First-principles data

Formula  Symmetry  Theory  Remark  Result  lab value
CdF6Na2Zn  R3  DFT (r2SCAN)  -  calculated Eg 4.25 eV  -
TbVO4  I41/amd  DFT (r2SCAN)  -  average volume per atom 13.4 A^3/atom  volume = 13.44 Å³/atom (diffraction)
Ca2CuP3Zn2  P63/mmc  r2SCAN+rVV10  -  calculated Eg^dir 0.75 eV  -
As11P3Sr3  P21  r2SCAN+rVV10  -  E_form -0.50 eV atom⁻¹  -
LiMgPtSb  F-43m  DFT (r2SCAN)  -  hyperbolic bandwidth 0.00 eV; chroma in the L*a*b* color space 1; lightness L* 72; a* (redness/greenness) 0.00; b* value -1; plasma energy (minimum over polarisation directions) 2.50 eV  -
KMgP  P4/nmm  r2SCAN+rVV10 with independent particles and HSE06's gap, where absorption reaches 1 per μm  by direct transitions alone, 0.09 eV above the indirect gap  photon energy at which the absorption coefficient reaches 1 μm⁻¹ 2.66 eV  -
In3La3SnTe7  R3  DD-r2SCANH with spin-orbit coupling  -  offset of the lowest direct gap above the band gap computed with DD-r²SCANH 0.14 eV  -
double perovskite Ba2DyO6Ta  I4/m  DFT (r2SCAN)  -  crystallographic density Dx 7.85 g/cc; decomposition energy (negative if stable) -86 meV per atom  -